DFT results

r2SCAN+rVV10 gives wurtzite manganese monoxide a formation energy per atom of -1.93 eV/atom. Experiment gives MnO (Fm-3m) a formation enthalpy of -385.2 kJ/mol (powder, tabulated thermochemical value). r2SCAN meta-GGA gives orthorhombic NaAgPO₄ in Pccm a formation energy per atom of -1.76 eV/atom. HSE06 hybrid DFT predicts that NaAg2AlF6 in Fm-3m has a computed minimum direct band gap of 4.83 eV. r2SCAN+rVV10 predicts that triclinic LiAgB₂O₄ in P1 has a net spin moment of 0.00 μB per atom. HSE06 hybrid DFT gives triclinic NaLi(HSO₄)₂ in P1 a computed minimum direct band gap of 7.80 eV. DFT (PBE) predicts that Cs2NaVO4 in Cmc21 has a V/N of 21.9 Å^3/atom. Experiment gives Cs2NaVO4 (P21/m) a volume of 20.14 Å³/atom (diffraction). r2SCAN meta-GGA gives half-Heusler HfCoBi in F-43m a formation energy per atom of -0.32 eV/atom. DFT (PBE) predicts that Pb2HfO4 in C2/c has a net spin moment of 0.00 μB per atom.